{"compound": "Mg2SiSnSr", "space_group": "I4mm", "method": "SCAN+rVV10", "E_form [eV per atom]": -0.4}
{"compound": "ordered Mg0.6Zn0.3Cd0.1", "space_group": "Cm", "method": "HSEsol", "remark": "doubtful: the cell and its end members may not have kept one structure", "Mg3Zn2–Mg3Cd2 mixing energy (Immm endmembers as reference) [meV/atom]": 5.280}
{"compound": "Cl2Cs2F2KRb", "space_group": "P2/m", "method": "r2SCAN", "conduction-band effective mass [m0]": 0.47}
{"compound": "AlAsGeSe", "space_group": "P3m1", "method": "rVV10", "conduction-band effective mass [m0]": 0.11}
{"compound": "CdI6Pb2", "space_group": "P-31m", "system": "at p = 3 GPa", "method": "rVV10", "minimum optical phonon frequency ω_min at the Γ point (imaginary modes negative) [cm⁻¹]": 11.10}
{"compound": "Nb2NiO6", "space_group": "C2/m", "method": "PBEsol+SOC", "maximum local spin moment [Bohr magnetons]": 1.579, "maximum absolute local orbital moment [Bohr magnetons]": 0.169}
{"compound": "Rb2PoI6", "space_group": "I4/m", "method": "LDA", "remark": "doubtful", "harmonic mean of the directional hole effective masses [m0]": 0.738}
{"compound": "F6NaRh", "space_group": "R-3", "method": "r2SCAN", "remark": "doubtful: two programs disagree under PBEsol", "length of lattice vector a [angstrom]": 5.140, "experimental value": "a = 5.24, c = 14.62 Å (powder XRD)"}